First-principles data

Q: What does DFT (PBEsol) give for MgAu₂Sn in Fm3̄m, No. 225?
A: The mean density of states in a window of roughly ±0.2 eV centred on EF is 0.283 states/eV per atom, the mean carrier speed at the Fermi energy is 11.15 10⁵ m/s, the elastic modulus C11 is 93.68 GPa, the elastic modulus C12 is 94.16 GPa and the elastic modulus C44 is 12.76 GPa.

Task: estimate the DFT-LDA result for the (110) surface plane of Co₃Zn in P4/mmm, No. 123 (3.6 Å film).
Answer: mean density of states in a window of roughly ±0.2 eV centred on EF 1.482 states/eV per atom and maximum site-projected spin moment 1.702 μB

Q: What does MS-B86bl give for Pd₃Cu₄ in Fmmm, No. 69?
A: The computed bandgap is 0.00 eV.

Q: What does WC give for the (010) surface of SnSi2Ge3 in Cmc21 (10.5 Å film, hydrogen-capped) (remark: doubtful: it includes the strain energy of another functional's geometry)?
A: The surface energy referenced to the bulk and molecular H₂ is 0.240 J/m².

Q: What does DFT (PBEsol) give for Mg2InN in R-3m (remark: without LO-TO splitting)?
A: The highest-frequency Γ mode without LO–TO splitting is 487 1/cm.

Task: estimate the DFT (PBEsol) result for the (101̄0) surface plane of NiAs-type niobium monosulfide (16.9 Å film).
Answer: mean density of states in a window of roughly ±0.2 eV centred on EF 0.677 states/eV per atom

Q: What does GW (G0W0 from r2SCAN) give for antiperovskite Sr₃NBi?
A: The computed largest energy gap near the Fermi level is 0.387 eV and the computed energy gap between occupied and unoccupied states is 0.387 eV.
When it is measured, the optical gap is 0.89 eV (at an unstated temperature, by diffuse reflectance, on a powder).

Task: estimate the BEEF-vdW result for Cu on the Pt site (Cu_Pt) (next to 4 Co and 8 Fe) in Fe₄CoPt₃ in C2/m, No. 12 (1 in 12).
Answer: mean density of states in a window of roughly ±0.4 eV centred on EF 0.848 states/eV per atom, spin polarisation near the Fermi level -54.98 %, net spin magnetisation per cell 55.62 μB and maximum site-projected spin moment 2.892 μB

Task: estimate the HSE12s+SOC result for the (100) surface plane of Ba₂MgF₆ in I4/mmm, No. 139 (8.0 Å film).
Answer: computed bandgap 8.09 eV

Task: estimate the DFT (PBEsol) result for a neutral Sc self-interstitial (Scᵢ) in Sc₈C₃Se₃O in R3̄m, No. 166 (30-atom cell, from the pure elements).
Answer: E_form 2.36 eV

Q: What does r2SCAN meta-GGA give for In substituting for Pb in Ca5Pb3 in P63/mcm (1 in 12)?
A: The mean density of states in a window of roughly ±0.4 eV centred on EF is 0.570 states/eV per atom.

Task: estimate the DFT (PBEsol) result for RuCuPt3Al2 in I4mm.
Answer: mean density of states in a window of roughly ±0.4 eV centred on EF 0.713 states/eV per atom and mixing enthalpy with respect to I4mm RuCu₄Al₂ and I4mm RuPt₄Al₂ -112.1 meV atom⁻¹

Q: What does PBEsol+SOC give for FrVTe₂ in C2/c, No. 15?
A: The mean density of states in a window of roughly ±0.2 eV centred on EF is 0.836 states/eV per atom, the maximum site-projected spin moment is 1.982 μB and the max. abs. orbital moment on a single atom is 0.009 μB.

Q: What does optPBE-vdW give for Cu on the Co site (Cu_Co) (site 1 of 2) in Mn₄RuCo₃ in Pmmm, No. 47 (1 in 12)?
A: The mean density of states in a window of roughly ±0.4 eV centred on EF is 0.941 states/eV per atom, the spin polarisation near the Fermi level is 57.08 %, the net spin magnetisation per cell is 60.99 μB and the maximum site-projected spin moment is 2.954 μB.

Task: estimate the HSE06+D3 result for In₂AlGa₃Te₅Se in Cm, No. 8.
Answer: computed bandgap 1.77 eV

Task: estimate the CHGNet 0.3.0 (machine-learned potential) result for Ca₄CoNiO₆ in C2/m, No. 12.
Answer: cell volume per atom 12.8 Å³ per atom

Task: estimate the r2SCAN+SOC result for Zr₆MoAg in C2/m, No. 12.
Answer: computed bandgap 0.00 eV

Q: What does DFT-LDA give for the (001) surface plane of Ta₂Mo in P4/nmm, No. 129 (9.8 Å film) (remark: doubtful: it includes the strain energy of another functional's geometry)?
A: The surface energy σ is 3.56 J/m².

Q: What does optB86b-vdW give for Si3GeC6 in Cm (remark: doubtful: it includes the strain energy of another functional's geometry)?
A: The mixing enthalpy with respect to Cm Si₂C₃ and Cm Ge₂C₃ is -9.888 meV atom⁻¹.

Q: What does MACE-MPA-0 (machine-learned potential) give for In on the Ti site (In_Ti) in Cu3Au-type TiIr₃ (1 in 8)?
A: The energy of substitution is 3.29 eV.

Q: What does HSE06 hybrid DFT give for Ga on the Si site (Ga_Si) in cadmium silicon phosphide chalcopyrite (1 in 8)?
A: The computed largest energy gap near the Fermi level is 1.957 eV and the computed energy gap between occupied and unoccupied states is 0.000 eV.
As measured, undoped CdSiP2 (I-42d) has a band gap of 2.2 eV.

Task: estimate the r2SCAN meta-GGA result for a neutral Br interstitial in Ba2CN2Br2 in C2/m (28-atom cell).
Answer: displacement d_max of the most displaced host atom 0.439 Å

Task: estimate the HSE06 hybrid DFT result for the (110) surface plane of TiRhAs in F4̄3m, No. 216 (8.2 Å film).
Answer: computed minimum vertical band gap 0.634 eV

Task: estimate the HSE06 hybrid DFT result for a neutral Ag vacancy (next to 2 S) in Ag2TeS in Cmc21 (32-atom cell).
Answer: mean density of states in a window of roughly ±0.4 eV centred on EF 0.112 states/eV per atom

Q: What does r2SCAN meta-GGA give for the (110) surface plane of MgY₂S₃ in I4/mmm, No. 139 (10.7 Å film)?
A: The mean density of states in a window of roughly ±0.2 eV centred on EF is 0.343 states/eV per atom.

Q: What does r2SCAN meta-GGA give for SrCa₃Sn₂O₈ in Amm2, No. 38?
A: The me* is 0.38 m_e.

Q: What does HSE06 hybrid DFT give for a neutral Pd-on-Sb antisite in Hf3Zr3PdSb2 in P31m (27-atom cell, from the pure elements) (remark: doubtful: it includes the strain energy of another functional's geometry)?
A: The E_form is 1.86 eV.

Q: What does r2SCAN+D3(BJ)-ATM give for the (100) surface of Ba4SbTe2Cl in I4/mmm (10.3 Å film)?
A: The computed minimum vertical band gap is 0.930 eV.

Task: estimate the HSE06 hybrid DFT result for the (110) surface plane of Fe₅CoPt₄ in Pmmm, No. 47 (8.6 Å film) (remark: doubtful: the run may have ended in a false, metastable or unconverged electronic or spin state).
Answer: WF 4.82 eV

Q: What does HISS give for the (112̄0) surface plane of potassium hydrogen sulfide in R3m, No. 160 (4.9 Å film)?
A: The electron affinity (EA) is 1.48 eV.

Task: estimate the r2SCAN+SOC result for a neutral La vacancy in LaRhPd2Al4 in R-3m (32-atom cell).
Answer: mean density of states in a window of roughly ±0.4 eV centred on EF 0.422 states/eV per atom

Task: estimate the HSE06 hybrid DFT result for the (112̄0) surface plane of SrCuGe in P6̄m2, No. 187 (6.2 Å film).
Answer: mean density of states in a window of roughly ±0.2 eV centred on EF 0.383 states/eV per atom